With r²SCAN, we obtain for NiPt2Zn (#123) a volume of 13.6 Å³/atom.
With r2SCAN+rVV10, we obtain for Cs2LiAuCl6 (#12) a volume of 27.7 Å³/atom.
With r²SCAN, we obtain for VClF2 (#62) a volume of 17.1 Å³/atom.
With r2SCAN+rVV10, we obtain for CsTaSe3 (#36) a volume of 30.2 Å³/atom.
Calculations on Ba2CaI3Br3 (P3) with r2SCAN+rVV10 yield a volume of 35.2 Å³/atom.
With r²SCAN, we obtain for K2CaSiO4 (I-4) a volume of 16.5 Å³/atom.
With r²SCAN, we obtain for Re2Rh2IrAl4 (#139) (spin polarization neglected) a volume of 13.6 Å³/atom.
When FeMoO4Cl (P4/nmm) is measured, the volume is 16.24 Å³/atom (diffraction). Calculations on FeMoO4Cl (#129) with r²SCAN yield a volume of 16.9 Å³/atom.
With r²SCAN, we obtain for BaMgAsH (#156) a volume of 22.5 Å³/atom.
With r²SCAN, we obtain for Rb2MnCrO4 (#82) a volume of 17.0 Å³/atom.
With r²SCAN, we obtain for LiCr2B3 (#194) a volume of 7.7 Å³/atom.
With r2SCAN+rVV10, we obtain for Ba7O4I6 (#12) a volume of 35.8 Å³/atom.
Calculations on K2ZnBi2 (#72) with r2SCAN+rVV10 yield a volume of 41.2 Å³/atom.
As measured, NaFe2O3 (P-3m1) has a volume of 10.42 Å³/atom (diffraction). With r²SCAN, we obtain for NaFe2O3 (#2) a volume of 10.3 Å³/atom.
Calculations on PbYO2Br (#107) with r2SCAN+rVV10 yield a volume of 20.1 Å³/atom.
With r2SCAN+rVV10, we obtain for CsCoCl4 (#15) a volume of 28.7 Å³/atom.